First-principles data

formula, space group, case, method, remark, result, lab value
Mo₃S₅Te, -, ultrathin sheet, HSEsol, -, calculated largest energy gap near the Fermi level 2.096 eV; calculated E_LUMO − E_HOMO 2.096 eV, -
Cs₃YF₆, P1̄, "neutral Kr interstitial (Krᵢ), 30 atoms per supercell", DD-PBE0, -, calculated largest energy gap near the Fermi level 11.28 eV; calculated E_LUMO − E_HOMO 11.28 eV, -
Pb2GeBr6, P-31m, "Sn substituting for Pb, 1 in 6", HSE06, -, calculated largest energy gap near the Fermi level 2.921 eV; calculated E_LUMO − E_HOMO 2.921 eV, -
InGa3PSb3, Amm2, "Bi substituting for Sb (next to 3 Ga and 1 In), 1 in 12", GW (G₀W₀@HSE06), -, calculated largest energy gap near the Fermi level 0.502 eV; calculated E_LUMO − E_HOMO 0.502 eV, -
GdVO₄, I4₁/amd, "Ir at the vanadium position (Ir_V), 1 of 6 replaced", HISS, doubtful, calculated largest energy gap near the Fermi level 2.771 eV, -
AgNCO, Cmcm, "Si at the O position (Si_O), 1 of 8 replaced", HSE06+D3, -, calculated largest energy gap near the Fermi level 0.941 eV; calculated E_LUMO − E_HOMO 0.939 eV; total magnetic moment per cell 2 μ_B; largest atomic spin magnetic moment 0.361 μ_B, undoped AgNCO (Cmcm): optical gap 4.0 eV (optical)
CsHF, C2/m, -, HSE06, -, calculated largest energy gap near the Fermi level 7.144 eV; calculated E_LUMO − E_HOMO 7.144 eV, -
BaRhO₆I, P312, "neutral He interstitial (Heᵢ), 27 atoms per supercell", DD-RSH-CAM, -, calculated largest energy gap near the Fermi level 4.984 eV; calculated E_LUMO − E_HOMO 4.984 eV, -